Zn₆S₂Se₃Te (No. 8), Br on the Se site (site 2 of 3), 1 out of 9 | r²SCAN | length of lattice vector a: 13.28 Å | b: 4.046 Å | lattice constant c: 11.33 Å | avg. dopant–NN distance (4 neighbors): 2.691 Å | ΔV/V (per-atom volumes): 2.124 %
NaLiZnSe2 (C2/m), (001) surface, 7.9 Å film | optB88-vdW (remark: doubtful: it includes the strain energy of another functional's geometry) | E_surf: 0.40 J/m2
AgAuCu₂F₁₂ (No. 5) | SevenNet-l3i5 (machine-learned potential) | formation energy per atom: -1.22 eV atom⁻¹
TbAgTe₂ (No. 113), (100) face, 6.9 Å thick film | LDA (remark: not the ground state) | net magnetization: 1.50 μB/atom
β-strontium orthosilicate (No. 14), Hf on the Sr site (8-fold site), 1 out of 8 | HSE | theoretical maximum gap around the Fermi energy: 4.747 eV | theoretical electronic gap between occupied and empty levels: 1.089 eV | total magnetization of the cell: 2 μ_B
silver gallium telluride (No. 160), (112̄0) face, 11.1 Å thick film | rMS-RPBEl | ionisation energy: 4.72 eV
Mg2Au3Bi (P4/mmm), (101) surface, 9.5 Å film | HSE | theoretical energy gap: 0.00 eV
AgAl₅Se₈ (No. 111) | r²SCAN | direction-averaged hole mass mh (harmonic mean): 0.933 m_0 | shear modulus (VRH average): 19.55 GPa | modulus of elasticity (Hill average): 50.23 GPa | elastic stiffness constant C11: 65.06 GPa | elastic stiffness constant C12: 41.46 GPa | elastic stiffness constant C13: 25.14 GPa
PtPd₃ (No. 187), (112̄0) face, 8.2 Å thick film | HSEsol (remark: doubtful) | density of states within about 0.2 eV of the Fermi energy: 1.247 states/eV per atom
Ir₄Zn₅ (No. 139), (110) face, 16.9 Å thick film | GGA-PBEsol | work function: 5.21 eV
Rb3MnH5 (I4/mcm) | HSE (remark: not the ground state) | length of lattice vector a: 7.962 Å | lattice constant c: 12.15 Å
Pb4SeTe3 (P-1), Al substituting for Pb (next to 1 Se and 5 Te), 1 in 16 | GGA-PBEsol | substitution energy: 0.66 eV
InGa₃P₂As₂ (No. 156), neutral As vacancy defect (next to 4 Ga), supercell size: 32 atoms, reference: pure elements | PET-OMat-S (machine-learned potential) | defect formation enthalpy ΔHf: 2.92 eV
Mg₃Ru (No. 139), (100) face, 10.2 Å thick film | GGA-PBEsol (remark: doubtful: the cell's symmetry or starting geometry may have kept it from a lower structure) | E_surf: 1.15 J/m2
MgRuNiAl (No. 216), (110) face, 4.2 Å thick film | HSE | density of states within about 0.2 eV of the Fermi energy: 0.550 states/eV per atom
MgMoN2 (P63/mmc), Mn substituting for Mg, 12.5% Mn | HSE | theoretical maximum gap around the Fermi energy: 1.161 eV | theoretical electronic gap between occupied and empty levels: 1.161 eV | total magnetization of the cell: 5 μ_B | largest on-site spin moment: 4.252 μ_B
Ta₂NbGa₂ (No. 127), (100) face, 3.4 Å thick film | r²SCAN | mean NN distance: 2.698 Å | z_max − z_min of the slab's atomic positions: 2.502 Å | minimum nearest-neighbour distance: 2.686 Å
YIrZn (No. 63), neutral Y-on-Zn antisite defect, calculated in a cell of 36 atoms | GGA-PBEsol | density of states within about 0.4 eV of the Fermi energy: 0.487 states/eV per atom
NiBi3 (Pnma) | GGA-PBEsol | length of lattice vector a: 8.799 Å | b: 4.081 Å | lattice constant c: 11.33 Å | calculated density: 11.20 g/cm^3 | mean NN distance: 2.688 Å | minimum nearest-neighbour distance: 2.607 Å [experiment: a = 8.88, b = 4.098, c = 11.485 Å (orthorhombic NiBi3, 300 K, Pnma setting, powder XRD, on the paper's own axes), density 10.9 g/cm³ (single crystal, X-ray density, X-ray diffraction)]
CrAsTe (No. 29), (100) face, 6.3 Å thick film | r²SCAN | electron affinity χ: 4.76 eV
B3P2As (P3m1), (11-20) surface, 9.8 Å film | LDA | theoretical minimum direct band gap: 0.751 eV
CaGa₄ (No. 139), (100) face, 6.5 Å thick film | HSE | work function: 4.13 eV
Sc4FeGa3 (P4/mmm), (110) surface, 9.1 Å film | HSE (remark: doubtful: it includes the strain energy of another functional's geometry) | E_surf: 1.01 J/m2
TiSn4S5Se5, Bi substituting for S (site 1 of 5) in a sheet, 1 in 10 | MS-B86bl (remark: doubtful) | total magnetization of the cell: 0.333 μ_B | largest on-site spin moment: 0.236 μ_B